First-principles data

[r2SCAN] Mg2ThS4 (Imma): density = 4.01 g/cm³, cohesive energy = 4.85 eV/atom
[r2SCAN] Li2Mn2GeAs (P4mm): calculated band gap = 0.0 eV
[r2SCAN's bands fitted to HSE06's (with spin-orbit coupling)] orthorhombic cadmium diphosphide: band gap of the bands used, in HSE06 with spin-orbit coupling = 2.10 eV
[r2SCAN] Sc4TaN5 (Immm): magnetic moment = 0.0 μB/atom
[r2SCAN+U] Ca2FeOsO6 (P21/c): bulk modulus = 173 GPa
[HSE06] Tl2Ca2Pb2Mg3Ge4S16 (I-42d): volume = 24 Å³/atom
[r2SCAN] CuCoVO4(OH) (P212121): calculated band gap = 0.3 eV
[r2SCAN] Ti6PtPb (Pmna): formation energy = -0.4 eV/atom
[r2SCAN] ordered HfSe0.25S0.75 (P-6m2): shear modulus = 95 GPa, Young's modulus = 237 GPa
[r2SCAN] Tl2Ag2TeS (P21/m), (100)-oriented surface: ionization potential = 4.3 eV
[r2SCAN] Zn5Ga16O2N18 (Cm), (100)-oriented surface: surface energy = 0.6 J/m2
[r2SCAN] Ti5HgB8 (R-3m): resistivity at 300 K = 21 μΩ cm
[r2SCAN] Cs2Rb8Cr11Te16 (Cm): largest atomic moment = 3.65 μB, magnetisation = 0.03 T, lead of parallel spins over the best other order = -46 meV per magnetic atom
[r2SCAN] PrNi5P2 (Immm): plasma energy in r2SCAN = 2.96 eV, resistivity at 300 K of a square wire 8 nm wide in r2SCAN = 62.1 μΩ cm, phonon-limited resistivity at 77 K by Ziman's formula in r2SCAN = 8.90 μΩ cm, Drude lifetime of the electrons at 300 K in r2SCAN = 10.2 fs, rise of the phonon-limited resistivity with temperature at 300 K = 0.366 % per K, ratio of the highest to the lowest resistivity by direction in r2SCAN = 1.43
[r2SCAN+U] iron(III) tantalate (FeTaO4) (P21/c): lowest optical vibration at Γ = 59 cm⁻¹
[PBEsol] hexagonal PtPb: logarithmic mean energy of the phonons that couple = 7.4 meV, London penetration depth without defects = 39 nm, coherence length without defects = 244 nm, spread of the superconducting gap over the Fermi surface = 67 %, product of λ and the phonons' mean square energy = 60 meV²
[HSE06] In2Ti2O7 (Fd-3m): magnetic moment = 0.0 μB/atom
[r2SCAN+rVV10] BiPo2Te3 (Cmcm): formation energy = 0.0 eV/atom
[r2SCAN] ErNi2P2 (I4/mmm), (001) surface, no spin: surface energy = 1.5 J/m2
[r2SCAN] Fe9AsTe7 (P4mm): magnetic moment = 0.0 μB/atom
[r2SCAN] Ca3Mg6Ge2Si3 (P63/m), (11-20)-oriented surface (remark: perhaps lowered by a distortion): surface energy = 0.9 J/m2
[r2SCAN+rVV10] ordered GeTe0.75Se0.25 (P2/c): volume = 26 Å³/atom
[HSE06] bismuth zinc titanate (Bi2ZnTiO6) (R3): magnetic moment = 0.0 μB/atom
[Boltzmann equation in PET-MAD, on a structure that the potential relaxed and DFT didn't] Cu2GaAlSe4 (I-42m), temperature: 300: mean lattice thermal conductivity at 300 K by the Boltzmann equation in a learned potential = 6.59 W/(m K), lattice thermal conductivity in its best direction at 300 K by the Boltzmann equation in a learned potential = 7.03 W/(m K), lattice thermal conductivity in its worst direction at 300 K by the Boltzmann equation in a learned potential = 5.70 W/(m K), ratio of the best direction's lattice thermal conductivity to the worst's at 300 K by the Boltzmann equation in a learned potential = 1.23, mean lattice thermal conductivity with one isotope of each element at 300 K by the Boltzmann equation in a learned potential = 6.67 W/(m K), mean width of the phonons, as a share of their frequency, at 300 K by the Boltzmann equation in a learned potential = 1.92 %
[PBEsol] Sc3HfTiN5 (R3m): volume = 11 Å³/atom
[r2SCAN] terbium niobate (TbNbO4) (P2/c): volume = 12 Å³/atom [expt.: TbNbO4 (C2/c): volume = 12.99 Å³/atom (296 K, diffraction)]
[r2SCAN] CdAlGe3Si3AsS (Cm): magnetic moment = 0.0 μB/atom
[r2SCAN+U] Rb4Cu6O5 (P-62c): bulk modulus = 28 GPa
[r2SCAN] 3R-copper aluminum oxide: volume = 10 Å³/atom [expt.: volume = 10.04 Å³/atom (diffraction)]
[Boltzmann transport at a constant relaxation time (r2SCAN's bands fitted to HSE06's, with spin-orbit coupling)] α-lithium nitride: peak power factor with electrons at 600 K for 10 fs = 29.8 μW/(cm K²), peak power factor with electrons at 600 K for 10 fs along the best axis = 36.0 μW/(cm K²), peak power factor with holes at 600 K for 10 fs = 41.6 μW/(cm K²), peak power factor with holes at 600 K for 10 fs along the best axis = 59.4 μW/(cm K²), conductivity mass with 10²¹ electrons per cm³ at 600 K = 0.45 mₑ, Seebeck coefficient with 10²¹ electrons per cm³ at 600 K from the bands alone = -64 μV/K
[PBEsol] Sc2AsS (R-3m): resistivity at 300 K = 18 μΩ cm
[Meep, on r2SCAN with the gap of G0W0@r2SCAN] Mg5Ag2Sb4 (I-4), gap: G0W0, wavelength: 365, period: 100, width: 30, height: 150: wire-grid extinction ratio at 365 nm = 41.7 dB, wire-grid transmittance at 365 nm = 54 %